{"compound": "Rb2KFeF6", "space_group": "Fm-3m", "expt.": "volume = 17.44 Å³/atom (293 K, diffraction)", "method": "PBE", "V/N [Å3/atom]": 18.5}
{"compound": "V₂BO₆C", "space_group": "R32", "method": "r2SCAN", "V/N [Å3/atom]": 9.3}
{"compound": "Co₁₅Y₂Li₂", "space_group": "C2/m", "method": "r2SCAN", "formation energy [eV per atom]": -0.03}
{"compound": "UTh₂O₆", "space_group": "P-3m1", "method": "r2SCAN+U", "V/N [Å3/atom]": 14.3}
{"compound": "CdTl₂Br₄", "space_group": "P2₁", "method": "HSE06", "calculated minimum direct band gap [eV]": 3.98}
{"compound": "V₂BS", "space_group": "P6₃/mmc", "method": "PBE", "density ρ [g/cm3]": 5.18, "energy relative to competing phases [meV/atom]": 170, "cohesive energy [eV per atom]": 5.77, "D(EF) [per eV per atom]": 0.52}
{"compound": "ZrRb₃F₇", "space_group": "Fmm2", "method": "r2SCAN", "formation energy [eV per atom]": -3.52}
{"compound": "CsFeSiO4", "space_group": "Pna21", "method": "r2SCAN", "formation energy [eV per atom]": -2.39}